DFT results

Calculations on cassiterite (SnO2) (+2% equibiaxial strain in (001)) with rigid-ion Morse (force field) yield an energy difference ΔE with respect to the unstrained lattice of 11.74 meV/atom and an average of the two in-plane principal stresses (tension taken as positive) of 7.612 GPa.

Calculations on InPd5As (P4/mmm, #123) with PBEsol yield a volume per atom of 15.9 Å³ per atom.

With PBEsol, we obtain for RhHfGe (P-62m, #189) a volume per atom of 16.0 Å³ per atom.

With PET-OMat-S (machine-learned potential), we obtain for a sheet of Ga2TeSe a softest optical mode frequency at q = 0 (negative if unstable) of 46.38 cm^-1.

Calculations on t-ZrO2 (+1.2% equibiaxial strain in (001)) with PBEsol yield a softest optical mode frequency at q = 0 (negative if unstable) of 87.34 cm^-1.

Calculations on ZnCd2S2Se (Imm2, #44) (uniaxial strain ∥ [100]: +3%) with PBEsol yield a cell parameter a of 4.191 angstrom, a b of 12.17 angstrom, a cell length c of 5.670 angstrom, a crystallographic density D_x of 4.975 g/cc, a mean nearest-neighbour distance of 2.416 angstrom and a shortest Zn nearest-neighbour distance of 2.319 angstrom.

With PBE, we obtain for CuCrHfSe4 (P2/m) (+2% uniaxial strain along [001]) a maximum spin magnetic moment on a single atom of 2.655 μ_B.

With MACE-MPA-0 (machine-learned potential), we obtain for Ca2BiNbO6 (P4/mmm) (remark: without LO-TO splitting) a highest phonon wavenumber at q = 0 (without LO–TO splitting) of 687 cm^-1.

With LDA, we obtain for SnCdO2 (P4mm, #99) (remark: doubtful: it includes the strain energy of another functional's geometry) an E_f of -1.17 eV atom⁻¹.

Calculations on PtMn3N (P-4m2, #115) with PBEsol yield an E_f of -0.45 eV atom⁻¹.

Calculations on zinc-blende SiC (+2% equibiaxial strain in (111)) with LDA yield a calculated E_gap of 1.22 eV. As measured, unstrained SiC (3C, F-43m) has a band gap of 2.2 eV (bulk).

Calculations on NbTaC2 (P-3m1, #164) with r²SCAN yield a density of states within about 0.2 eV of the Fermi energy of 0.376 states/eV per atom and an average Fermi velocity of 4.792 10⁵ m/s.

Calculations on AlScBi2O6 (P4/mmm, #123) (under an applied pressure of 2 GPa) with PBE yield a calculated E_gap of 0.86 eV.

With PBE, we obtain for Ga2PCl (Pmn21) a calculated lowest direct band-gap energy E_dir of 0.605 eV.

Calculations on Ta2NbTi2C5 (R3m, #160) (under uniaxial strain of -3% in the [1-100] direction, other dimensions fixed) with LDA yield a density of states within about 0.2 eV of the Fermi energy of 0.285 states/eV per atom, an energy difference ΔE with respect to the unstrained lattice of 18.83 meV/atom and a uniaxial stress σ (positive in tension) of -20.19 GPa.

With PET-OMat-S (machine-learned potential), we obtain for CoPtSi4 (P4/mmm) an E_f of -0.46 eV atom⁻¹.

Calculations on a freestanding sheet of MoO2 with PBEsol yield a mean nearest-neighbour distance of 2.020 angstrom, a thickness d from the bottommost to the topmost atom of 2.434 angstrom, a cell parameter a of 2.793 angstrom and an average O-site bond length (3 nearest neighbors) of 2.020 angstrom.

Calculations on Ti6InSb (P-6m2) (at 7.5 GPa) with r²SCAN yield a cell parameter a of 5.771 angstrom, a cell length c of 4.678 angstrom, a crystallographic density D_x of 6.447 g/cc and a mean nearest-neighbour distance of 2.857 angstrom.

Calculations on wurtzite MgTe with PBE yield a volume per atom of 34.4 Å³ per atom. When it is measured, the volume is 32.42 Å³/atom (diffraction).

With SevenNet-l3i5 (machine-learned potential), we obtain for HfGeSi2O8 (I-4m2, #119) (remark: without LO-TO splitting) a highest phonon wavenumber at q = 0 (without LO–TO splitting) of 1045 cm^-1.

With PBE+D3(BJ), we obtain for NbS2 (P-3m1) a volume per atom of 18.2 Å³ per atom.

Calculations on Mn2Sb (P4/nmm, #129) (strained +2.25% in shear between [001] and [110]) with SevenNet-l3i5 (machine-learned potential) (remark: not the ground state) yield an energy difference ΔE with respect to the unstrained lattice of 1.038 meV/atom and a τ of 0.878 GPa.

Calculations on CsCl-type RbCl with HSE06@PBE yield a calculated E_gap of 6.44 eV. Measurements on RbCl (NaCl type, Fm-3m) find a band gap of 8.2 eV.

With PBE, we obtain for MnK2PI (Ima2, #46) (+2% equibiaxial strain in (100)) (remark: not the ground state; doubtful: the gap is so narrow that the bands may be inverted) a hole conductivity effective mass (directional harmonic mean) of 2.401 mₑ.

With PBEsol, we obtain for Ruddlesden–Popper Ti3Sr4O10 (uniaxial strain ∥ [100]: -1.6%) a volume per atom of 12.4 Å³ per atom.

Calculations on GeSi2O6 (C2, #5) with AM05 (remark: doubtful) yield a hole conductivity effective mass (directional harmonic mean) of 3.443 mₑ.

With PBEsol, we obtain for In4PSb3 (P3m1) (on the lattice of In4AsSb3) a density of states within about 0.2 eV of the Fermi energy of 0.058 states/eV per atom.

Calculations on HfZrSe4 (P-3m1) (+1.5% biaxial strain in the (0001) plane) with PBE+D3(BJ) yield an energy difference ΔE with respect to the unstrained lattice of 4.459 meV/atom and an average of the two in-plane principal stresses (tension taken as positive) of 1.952 GPa.

With r²SCAN, we obtain for HgCdSe2 (P4/mmm, #123) a volume per atom of 23.4 Å³ per atom.

With rVV10, we obtain for CaSrTe2 (P4/mmm, #123) a C13 of 12.07 GPa, a C33 of 85.63 GPa, a C44 of 16.31 GPa, a Poisson's ratio ν_H in the Hill approximation of 0.242, a polycrystalline longitudinal sound velocity of 3.861 km s⁻¹ and a speed of sound (shear waves, polycrystal) of 2.251 km s⁻¹.

Calculations on MgCd2Zn3O6 (Cm) (+3.6% biaxial strain in the (100) plane, other dimensions held) with mBJ yield an electron effective mass m* of 0.34 mₑ.

With PET-OMAD-S (machine-learned potential), we obtain for TaNbO5 (Pmm2) (-2% uniaxial strain along [001]) an energy difference ΔE with respect to the unstrained lattice of 6.040 meV/atom and a uniaxial stress σ (positive in tension) of -7.979 GPa.